First-principles data

Task: estimate the DFT (PBE) result for Cd substituting for Al in Al3Zn [Pm-3m] (1 in 24).
Answer: cell length a 4.043 angstrom, average of the 12 shortest interatomic distances from the doping site 2.914 angstrom and volumetric strain based on volume per atom 1.384 %

Q: What does PBE+D3 give for a bromine atom occupying a tellurium lattice site (Br_Te) in a sheet of GaTe (1/18 substitution)?
A: The work function Φ is 3.76 eV.

Q: What does DFT (PBE) give for MnRuAs [P-62m]?
A: The electronic DOS in a window of about ±0.4 eV centered on the Fermi energy is 0.573 states/eV per atom, the degree of spin polarisation around EF is -27.09 % and the largest on-site spin moment is 3.516 Bohr magnetons.

Q: What does DFT-LDA give for Al3InO6 [R3]?
A: The direction-averaged optical dielectric constant is 3.638, the directionally averaged long-wavelength refractive index is 1.907 and the Δn (ne − no) is -0.028.

Q: What does optB86b-vdW give for the (010) surface of Na3PN2O6 [Imm2] (15.7 Å film)?
A: The ionization potential (IP) is 5.45 eV.

Task: estimate the DFT (PBEsol) result for CeSi [Pnma].
Answer: cell length a 8.106 angstrom, length of lattice vector b 3.835 angstrom, c-axis length 5.730 angstrom, mass density 6.272 g/cm^3, average distance from each atom to its closest neighbor 2.721 angstrom and minimum nearest-neighbour distance 2.452 angstrom
Experimentally, it has a = 8.3, b = 3.955, c = 5.952 Å (diffraction, on the paper's own axes) and a density of 5.694 g/cm³ (X-ray).

Task: estimate the revPBE+D3(BJ) result for Ga3PAs2(100) surface [Imm2] (5.9 Å thin film) (remark: doubtful: it includes the strain energy of another functional's geometry).
Answer: surface energy γ 1.04 J m⁻²

Q: What does AM05 give for gray As [R-3m]?
A: The largest normal-mode wavenumber at the simulation cell's Brillouin-zone center is 254.6 1/cm.

Task: estimate the DFT (PBE) result for ferroelectric LiNbO3 [R3c].
Answer: stiffness matrix element C44 45.73 GPa, ν (Hill average) 0.273, vL (polycrystal) 6.261 km/s, S-wave velocity of the polycrystalline material 3.500 km/s and Debye temperature from elastic constants 523.2 K
When it is measured, the C44 is 60 GPa (trigonal, 298 K), the Poisson's ratio is 0.25, the longitudinal speed of sound is 6570 m/s, the transverse speed of sound is 3600 m/s (single crystal, quasi-shear wave, about 5 deg from Z axis in Y-Z plane) and the Debye temperature is 583 K (4 to 10 K, calorimetric, niobium-rich crystal, heat capacity).

Task: estimate the SevenNet-0 (machine-learned potential) result for a nanosheet of FeSe [P4/nmm] (1 ML) (remark: doubtful: it includes the strain energy of another functional's geometry).
Answer: E_form -0.29 eV/atom

Task: estimate the DFT (PBEsol) result for a (111) surface slab of Nb3Sn (thickness ~7 Å, Zn replacing the outermost Sn atoms).
Answer: work function Φ 4.72 eV

Q: What does DFT (PBE) give for Pt2Ga3(0001) surface [P-3m1] (5.3 Å thin film) (remark: doubtful: it includes the strain energy of another functional's geometry)?
A: The surface energy γ is 0.89 J m⁻².

Task: estimate the DFT (PBEsol) result for YInGa3Al3N8 [Pm].
Answer: average bond length from In to its 4 closest atoms 2.112 angstrom and average bond length from Y to its 4 closest atoms 2.178 angstrom

Q: What does PBE+D3(BJ) give for In4AlAs2Sb3(010) surface [Cm] (8.9 Å thin film)?
A: The calculated Eg is 0.96 eV.

Task: estimate the DFT (PBEsol) result for Au [I4/mmm] (biaxially strained by +1.6% in the (001) plane) (remark: doubtful: the k-mesh, or the interpolation on it, may be too coarse).
Answer: electronic DOS in a window of about ±0.4 eV centered on the Fermi energy 0.262 states/eV per atom

Q: What does PET-OMat-S (machine-learned potential) give for FeCo3 [Pm-3m]?
A: The volume is 11.1 A^3/atom.

Task: estimate the DFT (PBEsol) result for the (110) surface of NaAgO [I4/mmm] (19.9 Å film).
Answer: average distance from each atom to its closest neighbor 2.136 angstrom, film thickness measured between the outermost atomic centers 17.72 angstrom and minimum nearest-neighbour distance 2.031 angstrom

Q: What does PET-MAD-S 1.6 (machine-learned potential) give for In4AlP2As3 [I-4m2]?
A: The E_form is -0.42 eV/atom.

Task: estimate the r2SCAN meta-GGA result for a silicon atom occupying an arsenic lattice site (Si_As) in InAlAsP [P3m1] (1/9 substitution) (remark: doubtful).
Answer: net spin magnetic moment per cell 0.243 Bohr magnetons and largest on-site spin moment 0.023 Bohr magnetons

Task: estimate the DFT (PBEsol) result for RuIr(11-20) surface [R-3m] (4.1 Å thin film).
Answer: electronic DOS in a window of about ±0.2 eV centered on the Fermi energy 1.187 states/eV per atom

Q: What does DFT (PBE) give for the (100) surface of TiNiSi2 [Pmn21] (7.6 Å film)?
A: The average distance from each atom to its closest neighbor is 2.403 angstrom, the film thickness measured between the outermost atomic centers is 5.983 angstrom and the minimum nearest-neighbour distance is 2.317 angstrom.

Q: What does DFT (PBEsol) give for rock-salt MgO(110) surface (13.5 Å thin film) (remark: doubtful: it includes the strain energy of another functional's geometry)?
A: The surface energy γ is 2.29 J m⁻².
In experiments on MgO (Fm-3m), the mean surface energy is 1 J/m² (298 K, in vacuum or inert gas).

Task: estimate the r2SCAN meta-GGA result for a (001) film of WMo (about 13 Å thick ({110} on the underlying cubic axes), with Re for the outermost Mo) (remark: doubtful: the average over energy may be far from the value at the Fermi level itself, and can even change the other way).
Answer: electronic DOS in a window of about ±0.2 eV centered on the Fermi energy 0.661 states/eV per atom

Q: What does DFT (PBE) give for hexagonal Na3Sb(0001) surface [P6_3/mmc] (14.3 Å thin film)?
A: The E_vac − E_CBM is 2.32 eV.
In experiments on Na3Sb (hexagonal, P63/mmc), the electron affinity is 2.5 eV (n-type photocathode).

Q: What does DFT (PBE) give for LaIrSi3 [I4mm]?
A: The electronic DOS in a window of about ±0.4 eV centered on the Fermi energy is 0.323 states/eV per atom.

Task: estimate the rev-vdW-DF2 result for a neutral S vacancy (site 3 of 3) in NbWS3Se [P3m1] (24-atom cell).
Answer: average nearest-neighbor outward relaxation at the defect site -0.041 angstrom and maximum host-atom displacement Δr_max 0.045 angstrom

Task: estimate the r2SCAN meta-GGA result for TiVGe4(110) surface [F222] (6.4 Å thin film).
Answer: electronic DOS in a window of about ±0.2 eV centered on the Fermi energy 0.538 states/eV per atom

Task: estimate the r2SCAN meta-GGA result for Au2As2P [C2/m].
Answer: average bond length from P to its 3 closest atoms 2.314 angstrom and average bond length from As to its 3 closest atoms 2.404 angstrom

Q: What does PBE0@PBE give for a sheet of 1T-HfSe2 [P-3m1] (4 layers)?
A: The ionization potential (IP) is 6.22 eV.

Task: estimate the DFT-LDA result for α-ThSi2-type LaSi2(100) surface [I4_1/amd] (4.3 Å thin film) (remark: doubtful: it includes the strain energy of another functional's geometry).
Answer: surface energy γ 1.22 J m⁻²

Q: What does DFT (PBE) give for a nanosheet of PbI2?
A: The E_vac − E_CBM is 3.75 eV.

Task: estimate the DFT-LDA result for Sr2TiSnO6 [P4/mmm].
Answer: calculated Eg 2.84 eV